Simulation summary

orthorhombic AlBN2 (Pmm2, no. 25) by rev-vdW-DF2 → heat of formation -0.94 eV/atom
BeS (Fm-3m) by DFT (PBEsol) → heat of formation -0.62 eV/atom [measured: BeS (F-43m): formation enthalpy = -55.8 kcal/mol (298 K)]
La2CdPb (Amm2) by PET-OMAD-S (machine-learned potential) → heat of formation -0.44 eV/atom
monoclinic In8Te2Se3S3 (Pm, no. 6) by PET-MAD-S 1.6+D3(BJ) (machine-learned potential) → heat of formation -0.64 eV/atom
tetragonal LaNbO4 (P-4m2, no. 115) by DFT (PBE) → heat of formation -2.79 eV/atom
monoclinic YNb (Cm, no. 8) by DFT (PBEsol) → heat of formation 0.31 eV/atom
CaCo6B4 (P6/mmm) by DFT (PBE) → heat of formation -0.16 eV/atom
Cd6ZnS7 (I-4m2) by PET-OMat-S+D3(BJ) (machine-learned potential) → heat of formation -0.70 eV/atom
YSc2N3 (P-3m1) by DFT (PBEsol) → heat of formation -1.95 eV/atom
orthorhombic Ti3ReS8 (Pmm2, no. 25) by PBE+D3(BJ) → heat of formation -1.14 eV/atom
rhombohedral HfTaCSi (R3m, no. 160) by DFT (PBEsol) → heat of formation -0.61 eV/atom
trigonal TaMo2 (P-3m1, no. 164) by DFT (PBE) → heat of formation -0.10 eV/atom
Li2Ga (P-62m) by DFT (PBE) (remark: doubtful: it includes the strain energy of another functional's geometry) → heat of formation -0.23 eV/atom [measured: Li2Ga (Cmcm): formation enthalpy = -73.8 kJ/mol, or -0.255 eV per atom (by direct reaction calorimetry)]
PbSi3C2Ge2 (P3m1) by DFT-LDA → heat of formation 0.63 eV/atom
rhombohedral ZnSnN2 (R3m, no. 160) by DFT (PBE) (remark: doubtful: it includes the strain energy of another functional's geometry) → heat of formation 0.17 eV/atom
cubic Mn6Co16Ge7 (Fm-3m, no. 225) by DFT (PBE) → heat of formation -0.06 eV/atom
ZrTiN2 (R-3m) by DFT (PBEsol) → heat of formation -1.92 eV/atom
orthorhombic RbCo2F6 (Imma, no. 74) by PBE+U → heat of formation -2.50 eV/atom
orthorhombic Ag2Te (Cmce, no. 64) by rev-vdW-DF2 (remark: doubtful: it includes the strain energy of another functional's geometry) → heat of formation 0.04 eV/atom [measured: Ag2Te (monoclinic, P21/c): formation enthalpy = -36 kJ/mol (298 K)]
hexagonal ScB5N6 (P-6m2, no. 187) by PET-OMat-S (machine-learned potential) (remark: doubtful: it includes the strain energy of another functional's geometry) → heat of formation -0.14 eV/atom
ZrSnO4 (P21) by r2SCAN meta-GGA (remark: doubtful: it includes the strain energy of another functional's geometry) → heat of formation -2.37 eV/atom
hexagonal B2NSb (P-6m2, no. 187) by rev-vdW-DF2 → heat of formation 1.55 eV/atom
tetragonal BaMn2As2 (I4/mmm, no. 139), FM ordering by DFT (PBE) → heat of formation -0.59 eV/atom
ZrTi3N4 (C2/m) by DFT (PBEsol) → heat of formation -1.89 eV/atom
rhombohedral Eu2SeTe (R-3m, no. 166) by DFT (PBE) → heat of formation -1.86 eV/atom
rhombohedral Li2TiWO6 (R3, no. 146) by DFT (PBEsol) (remark: doubtful: it includes the strain energy of another functional's geometry) → heat of formation -2.51 eV/atom
rhombohedral Ca2TiGeO6 (R3, no. 146) by DFT (PBE) → heat of formation -2.67 eV/atom
rhombohedral Sc2In2AlN5 (R3m, no. 160) by DFT-LDA → heat of formation -1.19 eV/atom
monoclinic CdZn3Se2Te2 (Pm, no. 6) by MACE-MPA-0 (machine-learned potential) → heat of formation -0.57 eV/atom
orthorhombic VNbO4 (Cmmm, no. 65) by DFT (PBEsol) → heat of formation -2.59 eV/atom
monoclinic W3Mo2C5 (Cm, no. 8) by SevenNet-0 (machine-learned potential) → heat of formation -0.09 eV/atom
monoclinic Sn5Ge3C2 (Cm, no. 8) by DFT (PBEsol) → heat of formation 0.55 eV/atom